Calculated properties

formula & space group & case & method & remark & result & observed \\
\hline
TiW2CuCo8 & P3m1 & - & MACE-MPA-0 (machine-learned potential) & - & volume 12.0 Å³/atom & - \\
In4Te2SeS & R3m & - & rVV10 & - & Hill-averaged shear modulus G_H 13.27 GPa; Young's modulus (Voigt–Reuss–Hill average) 34.30 GPa; elastic stiffness c11 54.99 GPa; elastic stiffness c12 19.32 GPa; elastic stiffness c13 17.19 GPa; elastic stiffness c33 36.04 GPa & - \\
Bi2AlS4I & C2/m & - & HLE17 & - & computed minimum direct band gap 2.080 eV & - \\
Hf2ZnO & Cmcm & - & hybrid DFT (HSE06) & - & computed electronic band gap 0.00 eV & - \\
BaSrZrS4 & I4mm & - & TASK & - & direction-averaged hole mass m_h (harmonic mean) 0.936 mₑ & - \\
C14H8Hg2I4S6 & P-1 & +2.25% (001) biaxial strain, out-of-plane dimension fixed & HSE06+D3 & - & computed electronic band gap 2.76 eV & - \\
BaWSe3 & Pm-3m & - & DFT (PBEsol) & - & Poisson's ratio ν_H in the Hill approximation 0.348; longitudinal wave velocity of the polycrystalline aggregate 4.087 km s⁻¹; polycrystalline shear wave velocity 1.976 km s⁻¹; elastic-constant Debye temperature T_D 227.0 K & - \\
KLi2IrH6 & P-3m1 & - & DFT-LDA & - & elastic stiffness c13 -0.30 GPa; elastic stiffness c33 83.36 GPa; elastic stiffness c44 0.99 GPa; Poisson's ratio ν_H in the Hill approximation 0.317 & - \\
PdO2F5 & P1 & under 1 GPa pressure & r²SCAN+D3(BJ) & - & volume 11.9 Å³/atom & - \\
YNi2B2 & Fddd & ε_[001] = -1%, uniaxial & PET-MAD-S 1.6 (machine-learned potential) & doubtful: it relaxed to a cell whose proportions differ from the given one's by over 8% & strain energy 0.034 meV/atom; axial stress under uniaxial loading (tensile positive) -0.141 GPa & - \\
VAu6Zn & P4/mmm & - & rMS-RPBEl & - & net magnetization 0.00 μB per atom & - \\
Ag4Hf2Se5S & Pm & - & PET-OMat-S (machine-learned potential) & without LO-TO splitting & highest phonon wavenumber at q = 0 (without LO–TO splitting) 274 1/cm & - \\
Ga4AlAs3Sb2 & Imm2 & under 1 GPa pressure & DFT (PBEsol) & doubtful: the gap is so narrow that the bands may be inverted & direction-averaged hole mass m_h (harmonic mean) 0.064 mₑ & - \\
SrMoPO2 & P4/mmm & under 4 GPa pressure & mBEEF & - & computed electronic band gap 0.00 eV & - \\
Au2SiSe3 & Cmc21 & - & EV93 & - & effective mass of electrons 0.49 mₑ & - \\
SrY2S3 & P-3m1 & initialized in form 1 of P-3m1 & r²SCAN-L & - & formation energy from the elements -2.23 eV atom⁻¹ & - \\
Ba2GaFe3O8 & P3 & - & revTPSS & not the ground state; doubtful: it includes the strain energy of another functional's geometry & formation energy from the elements -1.71 eV atom⁻¹ & - \\
L10 iron palladium & - & ↑↑ spin arrangement & DFT (r2SCAN) & - & net magnetization 1.75 μB per atom & Fe0.5Pd0.5 (alloy, Fm-3m): saturation moment per atom 1.586 μB \\
MgBeHg2Te4 & P3m1 & - & DFT (PBEsol) & without LO-TO splitting & highest phonon wavenumber at q = 0 (without LO–TO splitting) 449 1/cm & - \\
AgHf2N3 & P-3m1 & - & BEEF-vdW & - & computed minimum direct band gap 2.049 eV & - \\
Ba3Ni2O5 & Immm & - & CHGNet 0.3.0 (machine-learned potential) & - & volume 17.0 Å³/atom & - \\
C4H8Cl2N8Zn & P21/c & - & r²SCAN+D3(BJ) & - & volume 11.5 Å³/atom & volume 12.12 Å³/atom (293 K, diffraction) \\
Co2Sn3 & P63/mmc & - & BEEF-vdW & - & computed electronic band gap 0.00 eV & - \\
C3BrN & P21/m & under 3 GPa pressure & r²SCAN+D3(BJ) & - & computed minimum direct band gap 3.361 eV & - \\